Calculated properties

Calculations on Ba₂MnO₄ (space group Pna2₁) with r2SCAN+U yield a Curie Weiss temperature of -6.2 K.
Calculations on BiCrTaO6 (space group Cmm2) with r2SCAN+U yield a Curie Weiss temperature of -39 K.
With r2SCAN+U, we obtain for KAg₂FeV₂O₈ (space group P3̄) a Curie Weiss temperature of -5.9 K. As measured, it has a Curie-Weiss temperature of -20 K (roughly, from the magnetic susceptibility, on a powder).
With r²SCAN, we obtain for Sc2CoPtC (space group P4/mmm) a Curie Weiss temperature of 399 K.
Calculations on FePt2Al4 (space group R-3m) with r²SCAN yield a Curie Weiss temperature of -388 K.
Calculations on La₂CoF₈ (space group C2/m) with r2SCAN+U yield a Curie Weiss temperature of -0.96 K.
Calculations on GdInO₃ (gadolinium indate) (space group P6₃cm) with r²SCAN yield a Curie Weiss temperature of -17 K. In the lab, GdInO3 (P63cm) shows a Curie-Weiss temperature of -7.41 K (from a Curie–Weiss fit, on a powder).
With r2SCAN+U, we obtain for Bi₂FeAlO₆ (space group R3) a Curie Weiss temperature of -61 K.
Calculations on Gd3YFe4O12 (space group Pm) with r²SCAN yield a Curie Weiss temperature of -343 K and a magnon bandwidth of 98 meV.
Calculations on RhV₂Se₄ (space group C2/m) with r²SCAN yield a Curie Weiss temperature of -37 K.
With r2SCAN+rVV10, we obtain for C₁₄H₁₄CuN₈O₁₂ (space group P1̄) a Curie Weiss temperature of -0.13 K.
With r2SCAN+U, we obtain for CaV₂O₅ (space group Pmmn) a Curie Weiss temperature of -36 K.
With r2SCAN+rVV10, we obtain for C₂₄H₃₄CoN₂O₁₀ (space group P1̄) a Curie Weiss temperature of -0.16 K.
Calculations on CuCo₂O₄ (copper cobaltite) (space group I4₁/amd) with r2SCAN+U yield a Curie Weiss temperature of -56 K.
Calculations on Tl₃GdS₃ (space group P2₁/m) with r2SCAN+rVV10 yield a Curie Weiss temperature of -13 K.
Calculations on LaCoAsO6 (space group C2) with r2SCAN+U yield a Curie Weiss temperature of 0.94 K.